Simulation summary

1. GeSb2SeTe3, ultrathin sheet: HSE06 computed band gap E_g 1.02 eV
2. Fe2GaAs (P21), -1% biaxial strain in the (001) plane: LDA computed band gap E_g 0.00 eV
3. ordered SnS1.5Se0.5 (Pm, No. 6): vdW-DF2 computed band gap E_g 0.23 eV
4. ilmenite-type magnesium metastannate (R-3, No. 148): PBE+D3(BJ) computed band gap E_g 2.81 eV; vs lab value: MgSnO3 (phase not stated): optical gap 3.38 eV (film, direct allowed, spray-deposited from 1:1 Mg:Sn solution, annealed at 500 C, Tauc plot)
5. SnMgO2 (Amm2, No. 38): LDA computed band gap E_g 0.56 eV
6. Sc2Ge2Te5 (P-3m1, No. 164): HSE06 computed band gap E_g 1.02 eV
7. ZnCr2O4 (Fd-3m), spins ferromagnetic: r²SCAN computed band gap E_g 2.11 eV
8. ordered Cd2MnSe1.5Te1.5 (Pm, No. 6): RPBE computed band gap E_g 0.22 eV
9. 3R-molybdenum(IV) telluride: HSE06 computed band gap E_g 1.13 eV; vs lab value: MoTe2 (2H, P63/mmc): band gap 0.88 eV (300 K, infrared measurement at ambient conditions)
10. Ge2SbAsTe5 (P3m1, No. 156), -0.75% equibiaxial strain in (0001): GLLB-SC computed band gap E_g 0.30 eV
11. HfBaN2 (R3m, No. 160), +2.4% equibiaxial strain in (0001): HSE06@PBE computed band gap E_g 2.44 eV; vs lab value: unstrained HfBaN2 (P4/nmm): band gap 2.17 eV (polycrystal, optical absorption edge)
12. ordered Sn0.5Ge0.5O (Cm, No. 8): rev-vdW-DF2 computed band gap E_g 1.52 eV
13. Zn2SSe (R-3m): WC computed band gap E_g 0.00 eV
14. InScZnO4 (R3m), on the lattice of InGaZnO4: HSEsol computed band gap E_g 3.74 eV
15. Zn2PbPSb (P4mm, No. 99), 4 GPa: PW91 computed band gap E_g 0.00 eV
16. AlNbO4 (aluminum orthoniobate) (Cmmm, No. 65), [001] axis strained uniaxially by +2%: HSE06@PBE computed band gap E_g 3.57 eV
17. MgSiN2 (P3m1): HSEsol computed band gap E_g 2.85 eV; vs lab value: MgSiN2 (wurtzite-type superstructure, orthorhombic, Pna21): band gap 5.6 eV (powder, X-ray absorption and emission spectroscopy)
18. VOCl, sheet, +1% biaxial strain in its plane: PBEsol computed band gap E_g 0.00 eV
19. Sn2SiGeSe8, sheet, +4.8% biaxial strain in its plane: PBE computed band gap E_g 0.25 eV
20. SnSi2O6 (C2, No. 5), 16 GPa: PBE0@PBE computed band gap E_g 5.77 eV
21. hexagonal lithium zinc antimonide (P6_3mc, No. 186), 1.5 GPa: HSE06@PBE computed band gap E_g 1.01 eV
22. MoS2 (moly disulfide), ultrathin sheet, uniaxially strained by +1% along a shortest lattice vector: HSE06 computed band gap E_g 2.10 eV
23. Nb2Zr2Pb2SrO12 (R-3m, No. 166): LAK computed band gap E_g 2.84 eV
24. Zr2Si4C5Ge (P3m1, No. 156): rev-vdW-DF2 computed band gap E_g 0.00 eV
25. ZnCd2Se3 (I-4m2, No. 119): PBEsol computed band gap E_g 0.62 eV; vs lab value: ZnCd2Se3 (alloy, P63mc): band gap 1.99 eV (295 K, photoluminescence)
26. fluorite zirconium(IV) oxide: TPSS computed band gap E_g 3.54 eV; vs lab value: band gap 5.8 eV (cubic fluorite, indirect)
27. cubic perovskite lead metastannate (Pm-3m, No. 221): LDA computed band gap E_g 1.60 eV; vs lab value: PbSnO3 (Fd-3m): band gap 2.8 eV (powder, UV-vis diffuse reflectance)
28. ZrAl2SrO6 (Imm2, No. 44): HSE06@PBE computed band gap E_g 5.47 eV
29. ZrN (zirconium(III) nitride) (P-6m2, No. 187), at the lattice parameters of NbN: AM05 computed band gap E_g 0.00 eV; vs lab value: unstrained ZrN (NaCl type, Fm-3m): band gap 0 eV (a metal, no gap)
30. beta-caesium chloride: GW (G₀W₀@PBE) computed band gap E_g 7.42 eV; vs lab value: CsCl (Pm-3m): band gap 8.3 eV
31. CdSnO2 (P4mm, No. 99): HSE06@PBE computed band gap E_g 1.12 eV
32. ordered Ga0.5Al0.5N (P4/mmm, No. 123), [001] axis strained uniaxially by -1%: PBE computed band gap E_g 1.00 eV